Calculated properties

DFT-r2SCAN predicts that tetragonal LaPt2AlGe [P4/nmm] has a ρ of 10.73 g/cm3, a ΔE vs. competing phases of 47 meV per atom, a cohesive energy of the solid of 5.67 eV per atom and a total density of states (TDOS) at EF of 0.63 per eV per atom.
DFT-r2SCAN gives rhombohedral CsCu3Se2 [R-3m] a ρ of 4.40 g/cm3, a ΔE vs. competing phases of 37 meV per atom and a cohesive energy of the solid of 3.42 eV per atom.
DFT-r2SCAN predicts that orthorhombic K3Ag4O8 [Cmmm] has an O-p fraction of N(EF) of 81 %.
r²SCAN+U predicts that monoclinic MnTiF8 [C2/m] has a formation energy of -2.95 eV per atom.
DFT-r2SCAN gives double perovskite Sr2CoIrO6 [C2/m] a formation energy of -1.96 eV per atom.
r²SCAN+U predicts that orthorhombic SrCrO2 [Amm2] has a total magnetic moment per atom of 0.00 μB/atom.
DFT-r2SCAN predicts that orthorhombic CaIrBe [Imma] has a ρ of 8.37 g/cm3, a cohesive energy of the solid of 4.66 eV per atom and a total density of states (TDOS) at EF of 0.52 per eV per atom.
r²SCAN+rVV10 predicts that cubic CsPbCl3 [P2_13] has a total magnetic moment per atom of 0.00 μB/atom.
DFT-r2SCAN predicts that monoclinic GdWB2 [C2/m] has a formation energy of -0.32 eV per atom.
DFT-r2SCAN gives orthorhombic CoMnS2 [Pmn2_1] a formation energy of -0.80 eV per atom.
DFT-PBE gives tetragonal SmZn2Al2 [I4/mmm] a bulk modulus of 80 GPa.
DFT-r2SCAN gives tetragonal NaBiBe4N4 [I422] a computed bandgap energy of 1.08 eV.
DFT-r2SCAN gives hexagonal BaMgGe [P-6m2] a ρ of 4.15 g/cm3, a cohesive energy of the solid of 3.06 eV per atom and a total density of states (TDOS) at EF of 0.02 per eV per atom. In the lab, BaMgGe (anti-PbFCl type, P4/nmm) shows a density of 4.54 g/cm³ (directly measured density).
r²SCAN+rVV10 predicts that monoclinic TiS3 [P2_1/m] has a formation energy of -1.16 eV per atom.
DFT-HSE06 predicts that rhombohedral LuAlO3 [R-3] has a cell volume per atom of 11.3 Å³ per atom.
r²SCAN+U+rVV10 gives monoclinic Fe3O2Br5 [C2] a maximum local magnetic moment of 3.50 μ_B, a magnetization of 0.00 T and a ferromagnetic stabilization energy relative to the lowest competing magnetic order of -275 meV per magnetic atom.
DFT-r2SCAN predicts that cubic TaON [P2_13] has a ρ of 11.17 g/cm3, a ΔE vs. competing phases of 353 meV per atom and a cohesive energy of the solid of 7.02 eV per atom.
DFT-PBE gives SmTl [I41/amd] a ρ of 10.10 g/cm3, a ΔE vs. competing phases of 74 meV per atom and a total density of states (TDOS) at EF of 1.12 per eV per atom.
DFT-r2SCAN gives beta-Li3N [P6_3/mmc] a ρ of 1.72 g/cm3, a ΔE vs. competing phases of 8 meV per atom and a cohesive energy of the solid of 2.82 eV per atom. In the lab, Li3N (hexagonal, P6/mmm) shows a density of 1.27 g/cm³ (298 K).
DFT-PBE predicts that orthorhombic Hf3Fe4Si4 [Immm] has a bulk modulus of 162 GPa.
DFT-PBE gives NaFeF3 [R-3] a cell volume per atom of 13.6 Å³ per atom. When NaFeF3 (Cmcm) is measured, the volume is 11.95 Å³/atom (300 K, diffraction).
r²SCAN+U predicts that tetragonal BaFeO2 [I4/mmm] has a total magnetic moment per atom of 0.00 μB/atom.
DFT-PBE predicts that orthorhombic Nb6SiB3 [Amm2] has a formation energy of -0.64 eV per atom.
DFT-HSE06 predicts that monoclinic K2HgBr4 [P2_1] has a computed minimum vertical gap between the valence and conduction bands of 3.52 eV.